Computed values

PET-OMat-S (machine-learned potential) run on YPtMg in P-62m finished: bulk elastic modulus = 83 GPa
DFT (PBEsol) run on Fe5CoPtNi in P4/mmm, +1.6% uniaxial strain along [010] finished: density of states within about 0.2 eV of the Fermi energy = 1.009 states/eV per atom, spin polarization near E_F = -41.42 %, largest single-site spin moment (m_max) = 2.597 μ_B, E_strained − E_unstrained = 0.491 meV atom⁻¹, uniaxial tensile stress (negative in compression) = 0.867 GPa
RPBE run on ZrHfO4 in P-4m2, +2% biaxial strain in the (001) plane finished: average volume per atom = 12.1 Å³ per atom
PW91 run on LuFe₂O₄ in #12, (001) biaxial strain, ε_∥ = +2%, ε_⊥ = 0 finished: largest single-site spin moment (m_max) = 3.674 μ_B
TASK run on BaCaTi₂O₆ in #123, at the lattice parameters of BaSrTi₂O₆ finished: effective mass of electrons = 0.68 m₀
GW (G0W0@PBEsol) run on Ga₂Al₂SbAs₃ in #115 finished: calculated energy gap = 1.36 eV
HSE06@PBE run on ZrRuN₂ in #166, under uniaxial strain of -3% in the [11-20] direction finished: calculated direct band gap = 1.794 eV
DFT (PBEsol) run on In₃Ga₃NAs₅ in #6 finished: cell parameter a = 6.994 Å, lattice parameter b = 4.023 Å, lattice parameter c = 9.797 Å, density = 5.676 g/cm^3, mean nearest-neighbour distance = 2.332 Å, conventional-cell β = 90.17 degrees
DFT-LDA run on LiTi₃O₆ in #164 finished: density of states within about 0.2 eV of the Fermi energy = 0.561 states/eV per atom, spin polarization near E_F = 69.76 %, largest single-site spin moment (m_max) = 0.397 μ_B
TPSS run on half-Heusler NiMnSb in #216, uniaxial strain ∥ [001]: +2.4%, transverse dimensions constant finished: density of states within about 0.2 eV of the Fermi energy = 0.245 states/eV per atom, average electron speed at the Fermi level = 8.124 10⁵ m/s, spin polarization near E_F = 92.56 %, largest single-site spin moment (m_max) = 3.721 μ_B; vs expt.: unstrained NiMnSb (half-Heusler, F-43m): ordered moment = 3.85 μB (for Mn, spin moment only, XMCD sum rules)
DFT (PBEsol) run on Zn₄TeSe₂S in #111 finished: effective mass of electrons = 0.11 m₀
DFT (PBEsol) run on AgLaNb2O7 in I-4m2, at 2.5 GPa finished: calculated direct band gap = 0.706 eV
rVV10 run on NbVP₂ in #44 (remark: doubtful) finished: density of states within about 0.2 eV of the Fermi energy = 0.257 states/eV per atom
PBE+D3 run on trigonal Te in #152 finished: average volume per atom = 32.9 Å³ per atom; vs expt.: volume = 33.94 Å³/atom (diffraction)
MACE-MPA-0 (machine-learned potential) run on LiAgSe in #129, ε_biax = +2% in the (001) plane finished: average volume per atom = 18.8 Å³ per atom
DFT-LDA run on Au₂InAs in #31 finished: density of states within about 0.2 eV of the Fermi energy = 0.354 states/eV per atom